* gamma-Ge₃N₄ [Fd3̄m]: r2SCAN meta-GGA calculated bandgap energy 2.65 eV
* Co3 Cu2 Fe2 Pt7 [P4mm]: DFT (PBEsol) calculated bandgap energy 0.00 eV
* Al5 Ni2 [R3̄m], ε_biax = +1.6% in the (0001) plane: DFT-LDA calculated bandgap energy 0.00 eV
* Au1 Cl6 Cs2 In1 [Pmn2₁], with the lattice vectors of Cs₂AuInBr₆: PBE+D3 calculated bandgap energy 1.09 eV
* CdZn4O5 [R3m]: BLYP calculated bandgap energy 0.32 eV
* O8 Ti1 W3 [P2/m]: rVV10 calculated bandgap energy 0.00 eV
* Pb2Si3C5 [Cm], on the lattice of Sn2Si3C5: DFT (PBE) calculated bandgap energy 0.94 eV
* Hf1 O4 Si1 [F4̄3m]: PBEsol+U calculated bandgap energy 4.90 eV; vs experiment: Hf1 O4 Si1 (amorphous): band gap = 6.0 eV
* O1 S3 Zn4 [P3m1], ε_biax = -1% in the (0001) plane: HSE06 hybrid DFT calculated bandgap energy 1.92 eV
* Fe1 O3 Sb1 [R3c]: HSEsol calculated bandgap energy 3.35 eV
* Ba1 Hf1 O7 Ti2 [Imma]: B3LYP calculated bandgap energy 4.36 eV
* Pb2ZrTiO6 [Pmm2]: HSE06 hybrid DFT calculated bandgap energy 3.68 eV
* Al1 Ga1 Mg1 O4 [R3m]: HSE06 hybrid DFT calculated bandgap energy 4.44 eV
* C1 Ga2 S1 [P3m1], ε_biax = +1% in the (0001) plane: HSE06@PBE calculated bandgap energy 1.83 eV
* HfZr2O6 [C2], +2.4% uniaxial strain along [100]: r²SCAN+rVV10 calculated bandgap energy 4.89 eV
* Mg2 O4 Si1 [Fd3̄m]: PBE0 calculated bandgap energy 7.40 eV; vs experiment: Mg2 O4 Si1 (forsterite, Pnma): band gap = 7.8 eV
* Ga4 La1 Pt4 Y1 [P4mm], ε_biax = -1% in the (001) plane: DFT (PBE) calculated bandgap energy 0.00 eV
* Mn1 Ta1 Zr1 [Imma]: r²SCAN+rVV10 calculated bandgap energy 0.00 eV
* TiZrO4 [P-4m2], at 3 GPa: TPSS calculated bandgap energy 2.69 eV; vs experiment: TiZrO4 (alloy, Pbcn) at ambient pressure: band gap = 3.65 eV (diffuse reflectance at room temperature)
* tetragonal AgO, ε_biax = +3% in the (100) plane: DFT (PBEsol) (remark: doubtful: the gap is so narrow that the bands may be crossed or inverted) calculated bandgap energy 0.03 eV; vs experiment: unstrained AgO (P21/c): band gap = 1.0 eV (lower end of a quoted experimental range)
* Ba2 Bi1 O6 Ta1 [P4/mmm], at 4 GPa: DFT-LDA calculated bandgap energy 0.00 eV; vs experiment: Ba2 Bi1 O6 Ta1 (R-3): band gap = 3.2 eV (film, 40 nm, optical absorption)
* C1 N3 Ti3 W1 [P3m1], ε_[112̄0] = +1.5%, uniaxial: WC calculated bandgap energy 0.00 eV
* YSc3InN5 [Imm2]: DFT (PBEsol) calculated bandgap energy 0.47 eV
* ordered Cd₀.₇₅Zn₀.₂₅Se [P4̄3m], with the lattice vectors of Cd₃ZnS₄: HSE06@PBE calculated bandgap energy 1.85 eV
* Au2 Ge1 S4 Zn1 [I4̄2m]: r2SCAN meta-GGA calculated bandgap energy 0.00 eV
* Ca1 O4 S1 [F4̄3m], ε_[111] = +1%, uniaxial: HSE06 hybrid DFT calculated bandgap energy 6.55 eV
* NaCl-type LiH, [110]–[001] shear strain: +3.6%: HSE06@PBE calculated bandgap energy 3.96 eV
* Ge1 N4 Si2 [Pm], ε_biax = +3% in the (001) plane: HSE06@PBE calculated bandgap energy 4.69 eV
* Pd3Ge [Pm-3m]: LAK calculated bandgap energy 0.00 eV
* Ta5Cr3Al2C6 [P3m1]: DFT (PBEsol) calculated bandgap energy 0.00 eV
* ordered Sn₁.₅Si₀.₅C [P3m1], at 8 GPa: rVV10 calculated bandgap energy 0.00 eV
* Fe2 P1 [Fm3̄m], with the lattice vectors of Ir₂P: r2SCAN meta-GGA calculated bandgap energy 0.00 eV; vs experiment: unstrained Fe2 P1 (P-62m): band gap = 0 eV (metallic, no gap)